{"compound": "brucite-type H2FeO2", "method": "r2SCAN+rVV10", "volume [Å³ per atom]": 8.0, "experiment": "H2FeO2 (Cmcm): volume 7.45 Å³/atom (diffraction)"}
{"compound": "NaCl-type gallium monotelluride", "system": "at 2 GPa", "method": "LDA", "volume [Å³ per atom]": 23.4, "experiment": "GaTe (C2/m) at ambient pressure: volume 29.94 Å³/atom (diffraction)"}
{"compound": "niobium oxydibromide", "space_group": "C2, No. 5", "method": "rev-vdW-DF2", "volume [Å³ per atom]": 22.9}
{"compound": "Co2 Ga4 Ni1 Y1", "space_group": "R-3m, No. 166", "method": "MACE-MPA-0 (machine-learned potential)", "volume [Å³ per atom]": 15.2}
{"compound": "MgGeP2", "space_group": "I-42d", "method": "PET-MAD-S 1.6 (machine-learned potential)", "volume [Å³ per atom]": 22.2}
{"compound": "Mo1 S1 Se3 W1", "space_group": "P21/m, No. 11", "system": "at 1.5 GPa", "method": "r2SCAN+D3(BJ)", "volume [Å³ per atom]": 19.3}
{"compound": "Ni1 Ru7", "space_group": "P-6m2, No. 187", "system": "-1% biaxial strain in the (10-10) plane", "method": "PET-OMAD-S (machine-learned potential)", "volume [Å³ per atom]": 12.8}
{"compound": "C3 Ge1 Pb8", "space_group": "P3m1, No. 156", "method": "rev-vdW-DF2", "volume [Å³ per atom]": 26.5}
{"compound": "perovskite potassium trifluoromagnesate", "space_group": "Pm-3m, No. 221", "method": "TPSS", "volume [Å³ per atom]": 13.0, "experiment": "volume 12.70 Å³/atom (diffraction)"}
{"compound": "anticotunnite dimagnesium silicide", "system": "+1.6% uniaxial strain along [001]", "method": "BEEF-vdW", "volume [Å³ per atom]": 19.8, "experiment": "unstrained Mg2Si (Fm-3m): volume 21.34 Å³/atom (diffraction)"}
{"compound": "cubic antiperovskite Ca3GeO", "space_group": "Pm-3m, No. 221", "system": "at 4 GPa", "method": "WC", "volume [Å³ per atom]": 19.3, "experiment": "Ca3GeO (Pm-3m) at ambient pressure: volume 21.14 Å³/atom (diffraction)"}
{"compound": "Co2 Ta1", "space_group": "Fd-3m, No. 227", "method": "AM05", "volume [Å³ per atom]": 12.1, "experiment": "volume 12.59 Å³/atom (diffraction)"}